Computed values

formula  symmetry  case  functional  formation energy per atom [eV/atom]  measured
SnInF3  Cm  -  rev-vdW-DF2  -2.1  -
Ir2Lu3Ge3  Cmcm  -  DFT-r2SCAN  -1.0  -
GaCu  P213  -  DFT-r2SCAN  0.0  -
V2BeO6  C2  -  DFT-r2SCAN  -2.6  -
Ga3Nb3Ti2  I4/m  -  DFT-r2SCAN  -0.4  -
Bi2GeTe4  R-3m  -  r2SCAN+rVV10  -0.2  formation enthalpy -149.8 kJ/mol (powder, 298 K, EMF of concentration cells)
TiCaOF4  Pc  -  DFT-r2SCAN  -3.9  -
TcK2H9  P-62m  -  DFT-r2SCAN  -0.3  -
TaNCl  P21/m  -  DFT-r2SCAN  -1.4  -
AuLi2PSe4  I-4  -  DFT-r2SCAN  -0.6  -
ordered Sr0.5Ca0.5Ir2  F-43m  -  DFT-r2SCAN  -0.4  -
TaNbN2F2  Pmm2  -  DFT-r2SCAN  -2.0  -
CoSr3N3  P63/m  -  DFT-r2SCAN  -0.7  -
TaHgS2  P-6m2  -  DFT-HSE06  -0.9  -
RhGaAl2  P42/mnm  -  DFT-r2SCAN  -0.6  -
Ta4HgMg7O18  P3  -  r2SCAN+rVV10  -2.9  -
Nb21HoO54  P2  -  DFT-r2SCAN  -2.9  -
Sr2Ge  Fm-3m  -  r2SCAN+rVV10  -0.6  -
Y2SrSi3O10  P4/mmm  -  DFT-r2SCAN  -3.2  -
AlCoH6  R-3  -  DFT-PBEsol  0.0  -
LaNi2ZnAl4  Immm  -  DFT-PBEsol  -0.5  -
Nb2BAs  P63/mmc  -  DFT-PBEsol  -0.8  -
Sn  Fm-3m  -  DFT-r2SCAN  0.2  Sn (grey, Fd-3m): formation enthalpy -2.1 kJ/mol (298 K)
HfSb  P63/mmc  -  r2SCAN+rVV10  -0.6  -
Cs2S  P-3m1  -  r2SCAN+rVV10  -1.1  Cs2S (Pnma): formation enthalpy -359.8 kJ/mol (298.15 K, National Bureau of Standards evaluated thermochemical table)
NaKTe  Pnma  -  HSE06+D3  -1.2  -
CuSrSb  P63/mmc  -  DFT-r2SCAN  -0.8  -
CsSbO2  Pma2  -  r2SCAN+rVV10  -1.6  -
NbSiP  P4/nmm  -  DFT-r2SCAN  -0.7  -
VInO4  Cmm2  ISPIN = 1  r2SCAN+rVV10  -2.3  -
YHI2  P3m1  -  r2SCAN+D4  -1.1  -
VZn2N3  Cmc21  -  DFT-r2SCAN  -0.6  -